FeO₈ScW₂ (P-1)
functional: r²SCAN+U
energy of formation: -2.45 eV/atom

F₈Li₂Ni₃ (P4₃32)
functional: r²SCAN+U
energy of formation: -2.54 eV/atom

CaMgFe4 (F-43m)
functional: DFT-r2SCAN
calculated band gap: 0.00 eV

Ba₂FN (R-3m)
functional: r²SCANh
volume: 22.9 Å³/atom

TaMn2 (P63/mmc)
functional: DFT-r2SCAN
energy of formation: -0.10 eV/atom
observed: formation enthalpy = -43 kJ/mol (give or take 0.026, by direct synthesis calorimetry)

CoCu₂O₄ (Fd-3m)
functional: r²SCAN+U+rVV10
largest atomic moment: 2.27 μB
magnetisation: 0.17 T
size of the spin polarisation at Fermi level: 12 %
lead of parallel spins over the best other order: -110 meV per magnetic atom

scheelite lithium yttrium tetrafluoride
functional: DFT-r2SCAN
energy of formation: -4.06 eV/atom

BaLa₂S₄ (I-42d)
functional: DFT-HSE06
volume: 25.4 Å³/atom

LaMnSi (P4/nmm)
functional: revTPSS
net moment: 0.62 μB/atom
observed: saturation moment per atom = 0.08 μB (PbFCl type)

TiRh8 (I4/mmm)
functional: DFT-r2SCAN
energy of formation: -0.27 eV/atom

inverse spinel magnesium indate (Imma)
functional: DFT-r2SCAN
density: 6.02 g/cm³
energy above competing phases: 33 meV/atom
cohesive energy: 4.69 eV/atom

BaMg₂P₂ (P-3m1)
functional: DFT-r2SCAN
shear modulus: 41 GPa
Young's modulus: 98 GPa

Fe₃GaTa₂ (P6₃/mmc)
functional: DFT-r2SCAN
shear modulus: 106 GPa
Young's modulus: 267 GPa

ilmenite-type MnO₃Zn
functional: DFT-HSE06
energy of formation: -1.62 eV/atom

Se₄SnSrZn (110) (Ama2)
functional: r²SCAN+rVV10
ionization energy: 6.16 eV

Fe₃Zr (P6₃/mmc)
functional: DFT-r2SCAN
net moment: 1.51 μB/atom

Cr₂N₆Th₃ (I4/mmm), j: 1.0, double counting: following, bands: r2scan, kelvin: 600
functional: r²SCAN+DMFT at 600 K with J = 1 eV
magnetic ions' share of the states at the poorer edge of the gap by DMFT, taken as 0 if there is no gap or a wide band sets it: 0.00 %

Ni₇O₂₄P₆Tl₄ (Cm)
functional: r²SCAN+U+rVV10
net moment: 0.00 μB/atom

S₃TlY₄ (20-23) (P6₃/mmc)
functional: DFT-r2SCAN
surface energy: 0.96 J/m2

Ni₃ScSi₂ (C2/m)
functional: DFT-r2SCAN
shear modulus: 79 GPa
Young's modulus: 204 GPa

AlCo₂Ge (Fm-3m)
functional: PBEsol+DMFT at 600 K with a fixed double counting
magnetic ions' share of the states at the poorer edge of the gap by DMFT, taken as 0 if there is no gap or a wide band sets it: 0.00 %

Heusler Pd₂ScSn
functional: r²SCAN+rVV10, at 300 K with vibrations
volume at 300 K with vibrations by r2SCAN: 17.52 Å³ per atom
observed: volume = 17.19 Å³/atom (diffraction)

BeBi₂Ti₆ (P-62m)
functional: DFT-r2SCAN
remark: the magnetic order is undecided
net moment: 0.00 μB/atom

Ag₂CdSnTe₄ (I-4)
functional: r²SCAN+rVV10
density: 5.95 g/cm³
energy above competing phases: 19 meV/atom
cohesive energy: 2.85 eV/atom